Simulation summary

| Crystal | Space group | System | experiment | Theory | Remark | Result |
|---|---|---|---|---|---|---|
| YTiO3 | Pm-3m, cubic | - | - | MACE-MPA-0 (machine-learned potential) | - | lowest optical phonon at the zone centre (negative if imaginary) -137.6 cm⁻¹ |
| NbV4Si3 | I4/mcm, tetragonal | - | - | PET-OMAD-S (machine-learned potential) | - | volume 13.4 Å³/atom |
| GaAl2PAs2 | P3m1, trigonal | [0001] axis strained uniaxially by +0.5% | - | GFN1-xTB (tight binding) | - | energy relative to the unstrained cell 0.185 meV/atom; uniaxial stress, positive in tension 0.506 GPa |
| AlB4N3As2 | Cm, monoclinic | - | - | DFT (r2SCAN) | doubtful: it includes the strain energy of another functional's geometry | formation energy -0.39 eV/atom |
| ordered Zr0.8Hf0.2O2 | R-3m, rhombohedral | - | - | DFT (PBEsol) | - | electron effective mass 0.82 m_e |
| Pb3HgSe4 | R-3m | - | - | DFT (PBE) | without LO-TO splitting | highest zone-center phonon 142 cm-1 |
| IrPt2CuAl2 | P-4m2 | - | - | DFT (PBE) | doubtful | density of states within about 0.2 eV of the Fermi level 0.448 states/eV per atom |
| YScAlN3 | Imm2, orthorhombic | at 8 GPa | - | DFT (PBEsol) | doubtful | electron effective mass 0.27 m_e |
| ordered In0.25Ga0.75Te | P3m1, trigonal | - | - | PBE+D3(BJ) | - | lowest optical phonon at the zone centre (negative if imaginary) 19.68 cm⁻¹ |
| ordered In0.5Al0.25Ga0.25N | Cm, monoclinic | +0.5% isotropic strain within the (100) plane | - | DFT (PBEsol) | - | longest distance from Ga to its first shell of neighbours 2.013 Å; strain normal to the (100) plane -0.336 % |
| Cr2FeCoO6 | R3, rhombohedral | +1% isotropic strain within the (11-20) plane | - | SevenNet-0 (machine-learned potential) | - | energy relative to the unstrained cell 1.293 meV/atom; mean in-plane stress, positive in tension 1.971 GPa |
| Sb2S3 | - | isolated sheet | - | BLYP+D3 | - | ionization potential 5.85 eV |
| WVSe4 | P2_1/c, monoclinic | antiferromagnetic order between adjacent (001) planes | - | DFT (PBEsol) | - | density 8.131 g/cm³; mean distance to the nearest neighbour 2.464 Å |
| AuGaF4 | Cmmm, orthorhombic | - | - | PBE+D3(BJ) | - | calculated band gap 0.29 eV |
| GeTe | P6_3/mmc, hexagonal | - | GeTe (Fm-3m): volume 27.27 Å³/atom (diffraction) | PET-OMAD-S (machine-learned potential) | - | volume 26.2 Å³/atom |
| ordered Cd0.5Zn0.5S0.5Se0.5 | Pmc2_1, orthorhombic | - | - | DFT (PBEsol) | - | longest distance from Cd to its first shell of neighbours 2.610 Å |
| Zr2As3Se | P4mm, tetragonal | - | - | PET-MAD-S 1.6 (machine-learned potential) | - | formation energy -1.09 eV/atom |
| In2Ga3AlP6 | Cm, monoclinic | +0.8% isotropic strain within the (100) plane | - | DFT (PBEsol) | - | lattice constant a 20.39 Å; lattice constant b 3.969 Å; lattice constant c 6.545 Å; density 4.087 g/cm³; mean distance to the nearest neighbour 2.391 Å; shortest distance from P to its first shell of neighbours 2.325 Å |
| SiC | I-4m2 | - | - | DFT (PBE) | doubtful | density of states within about 0.2 eV of the Fermi level 0.208 states/eV per atom |
| Pb2Si4CGe5 | P3m1, trigonal | at 4.5 GPa | - | DFT (r2SCAN) | - | density of states within about 0.4 eV of the Fermi level 0.324 states/eV per atom |
| ordered W0.75Mo0.25Ge0.25Si1.75 | Pmm2, orthorhombic | - | - | PET-MAD-S 1.6 (machine-learned potential) | - | shear modulus (Hill average) 170.6 GPa; Young's modulus (Hill average) 396.2 GPa; Poisson's ratio (Hill average) 0.161; longitudinal speed of sound in a polycrystal 6.713 km/s; transverse speed of sound in a polycrystal 4.266 km/s; elastic Debye temperature 586.1 K |
| InGaO2 | Cmmm | - | - | DFT (PBE) | - | calculated band gap 0.00 eV |
| FeCo3PtNi3 | P-4m2, tetragonal | - | - | DFT (r2SCAN) | - | density of states within about 0.2 eV of the Fermi level 0.770 states/eV per atom; spin polarisation near the Fermi level -62.53 %; largest spin moment on one atom 2.989 μB |
| VSe2 | - | isolated sheet | - | DFT (PBE) | - | mean distance to the nearest neighbour 2.495 Å; height between the outermost atoms 3.151 Å; lattice constant a 3.351 Å; mean distance from the V site to its 6 nearest neighbours 2.495 Å |
| ordered PbHf0.5Zr0.5O3 | P4/mmm, tetragonal | - | - | DFT (PBEsol) | - | formation energy -2.58 eV/atom |
| InGaAlAs3 | P3m1 | +1.5% uniaxial strain along [11-20] | - | revPBE | doubtful: so small a gap may close between the k-points | calculated band gap 0.03 eV |
| CaMgNH | I-4m2, tetragonal | cell parameters taken from CaMgNF | - | DFT (r2SCAN) | - | electron effective mass 0.45 m_e |
| BaHgF4 | R-3m, rhombohedral | - | - | DFT (PBE) | - | volume 18.0 Å³/atom |
| Pt3Zn3Sn2 | Pmm2, orthorhombic | -1% isotropic strain within the (010) plane | - | DFT (PBE) | doubtful | energy relative to the unstrained cell 1.735 meV/atom |
| RhIrO4 | Cmmm, orthorhombic | - | - | DFT (PBEsol) | - | longest distance from Ir to its first shell of neighbours 1.972 Å |
| KYCrO3 | Imm2, orthorhombic | - | - | DFT (PBEsol) | not the ground state | calculated band gap 0.00 eV |
| YPbPI2 | P-6m2, hexagonal | - | - | DFT (r2SCAN) | - | hole mass (harmonic mean over directions) 1.023 m_e |